PbSi2C2Sn in P3m1 / DFT (PBEsol) / density: 6.801 g/cm³ / mean distance to the nearest neighbour: 2.107 Å / lattice constant a: 3.139 Å / lattice constant c: 11.62 Å / mean distance from the Pb site to its 10 nearest neighbours: 3.315 Å
YTaCu2Si4 in P4mm, under biaxial strain of +2.4% in the (110) plane / rSCAN / density of states within about 0.2 eV of the Fermi level: 0.266 states/eV per atom
AlB2-type tungsten diboride in P6/mmm / DFT (PBE) / density of states within about 0.2 eV of the Fermi level: 0.455 states/eV per atom / mean Fermi velocity: 7.556 10⁵ m/s
B2NP in P-6m2 / DFT-LDA / bulk modulus: 98 GPa
AuSbTe2 in R3m / DFT (PBE) / lattice constant a: 4.232 Å / lattice constant c: 21.50 Å / density: 8.571 g/cm³ / mean distance to the nearest neighbour: 2.910 Å / shortest distance from Te to its first shell of neighbours: 2.818 Å / longest distance from Te to its first shell of neighbours: 3.347 Å
TiHfCN in P4/mmm, uniaxial [001] strain of +1.6%, laterally clamped / DFT (PBEsol) / calculated band gap: 0.00 eV
Pb2FeNb6O18 in R3 / PBE+U / magnetic moment: 0.15 μB/atom
wurtzite aluminum phosphide, constrained to the GaP lattice / DFT (PBEsol) / calculated smallest direct gap: 2.297 eV [experiment: unstrained AlP (zincblende, F-43m): smallest direct gap 3.63 eV (4 K, optical)]
NiSc in Pm-3m / MACE-MPA-0 (machine-learned potential) / volume: 16.0 Å³/atom [experiment: volume 15.94 Å³/atom (diffraction)]
BiFe3O6 in Cmcm / PBE+U / volume: 13.9 Å³/atom
Pb2SeTe in R-3m, -1% biaxial strain in the (0001) plane / PET-OMat-S (machine-learned potential) / volume: 32.3 Å³/atom
tungsten ditelluride, atomically thin sheet, +0.8% in-plane uniaxial strain perpendicular to the shortest lattice vector / HSE06@PBE (remark: doubtful: the step to a band edge, which was taken from another method's bands, may not hold here) / electron affinity: 3.10 eV